Computed values

epsilon-Cu3Sn (Pmmn, #59), biaxial ε∥ = +1.2%, (001) plane / PBEsol / a: 4.315 Å / lattice constant b: 5.509 Å / lattice parameter c: 4.700 Å / theoretical density: 9.194 g/cc / average nearest-neighbor distance: 2.603 Å / shortest bond length from Sn to its first coordination sphere: 2.705 Å; vs measured: Cu3Sn (Pmmn): a = 4.32, b = 5.49, c = 4.74 Å (diffraction, on the paper's own axes); unstrained Cu3Sn (orthorhombic Cu3Ti type, Pmmn): density 8.9 g/cm³
orthorhombic Hf1 O8 Ta3 (Pmmm, #47), in the unit cell of HfV3O8 / PBEsol / N(E) within ~0.4 eV of EF: 0.400 states/eV per atom
trigonal S2 Sc2 Se1 (P-3m1, #164) / LDA / mh* (harmonic average over directions): 1.180 m_0
tungsten ditelluride (WTe2), freestanding sheet / PBEsol / valence band maximum below the vacuum level: 4.76 eV
tetragonal Cu2 I1 N1 (I-4m2, #119) / LDA / a: 3.544 Å / lattice parameter c: 11.96 Å / theoretical density: 5.927 g/cc / average nearest-neighbor distance: 2.009 Å / shortest bond length from I to its first coordination sphere: 2.586 Å / longest I bond length in the first coordination shell: 2.586 Å
K2PtH6 (Fm-3m) / MACE-MPA-0 (machine-learned potential) / isotropic aggregate VP: 3.191 km s⁻¹ / isotropic aggregate VS: 1.643 km s⁻¹ / θD from elastic constants: 222.2 K
BiVO2Se2 (P-6m2) / PBE+D3(BJ) / theoretical band-gap energy: 0.00 eV
Hf1 Se4 Sn1, freestanding sheet / PET-MAD-S 1.6 (machine-learned potential) / min. optical phonon freq. at Γ (imag. as negative): 48.74 cm^-1
Al2Cu (I4/mmm), at 12 GPa / PBE / N(E) within ~0.2 eV of EF: 0.361 states/eV per atom
cubic Mg4 O8 Pb1 Si1 (F-43m, #216) / MACE-MPA-0 (machine-learned potential) / arithmetic mean of the Voigt and Reuss shear moduli: 71.70 GPa / VRH Young's modulus: 184.3 GPa / c11: 213.3 GPa / c12: 108.1 GPa / c44: 88.22 GPa / ν_VRH: 0.285
Nb2ZrMoO8 (Pmm2) / PET-OMat-S (machine-learned potential) / cell volume per atom: 10.8 A^3/atom
tetragonal I3 K1 Sr1 (P4/mbm, #127) / HSE06@PBE / theoretical band-gap energy: 4.34 eV
monoclinic zirconium dioxide (P2_1/c, #14) / WC / effective mass of electrons: 1.31 m_0
hexagonal Re1 S1 Se1 (P-6m2, #187), in the unit cell of WSSe / PBE / N(E) within ~0.2 eV of EF: 0.826 states/eV per atom / electron spin polarization in an energy window around EF: 16.29 % / highest spin magnetic moment among all atomic sites: 0.376 μ_B
monoclinic Cu3 Ni3 Sn2 (Pm, #6), under uniaxial strain of -1.5% in the [001] direction / PBEsol / N(E) within ~0.2 eV of EF: 0.504 states/eV per atom / strain energy: 1.494 meV atom⁻¹ / uniaxial stress (tension positive): -2.479 GPa
Sn2GeSiO8 (Cmm2) / PBEsol+D3(BJ) (remark: doubtful: it includes the strain energy of another functional's geometry) / formation energy from the elements: -2.02 eV/atom
cubic Ir1 Pt1 Si1 (F-43m, #216) / MACE-MPA-0 (machine-learned potential) / bulk modulus B0: 233 GPa
8H-silicon carbide (P6_3mc, #186) / PBEsol / theoretical band-gap energy: 1.66 eV; vs measured: band gap 2.86 eV (8H, indirect, exciton gap)
tetragonal Co2 Mn1 Ni2 Pt2 Ru1 (P4/mmm, #123), -3.6% (001) biaxial strain, out-of-plane dimension fixed / r2SCAN / N(E) within ~0.4 eV of EF: 0.724 states/eV per atom / electron spin polarization in an energy window around EF: -8.68 % / highest spin magnetic moment among all atomic sites: 3.513 μ_B / strain energy: 54.48 meV atom⁻¹ / average in-plane stress (tensile positive): -20.98 GPa
tetragonal ordered Ga0.5Al0.5P (P-4m2, #115) / PBE+D3(BJ) / formation energy from the elements: -0.49 eV/atom
monoclinic ordered Cd0.5Hg0.5S0.5Te0.5 (P2, #3), biaxial ε∥ = +3%, (100) plane / PBE / effective mass of electrons: 0.20 m_0
C14 ScFe2, biaxial ε∥ = -1%, (10-10) plane / PET-OMat-S (machine-learned potential) / strain energy: 1.736 meV atom⁻¹ / average in-plane stress (tensile positive): -1.997 GPa
orthorhombic Fe2 Re1 Si2 Y1 (Cmmm, #65), in the unit cell of YReRu2Si2 / LDA / N(E) within ~0.2 eV of EF: 1.170 states/eV per atom / electron spin polarization in an energy window around EF: -21.72 % / highest spin magnetic moment among all atomic sites: 1.312 μ_B
SiC4 (R3m), -1% biaxial strain in the (0001) plane / MEAM (force field) / cell volume per atom: 7.0 A^3/atom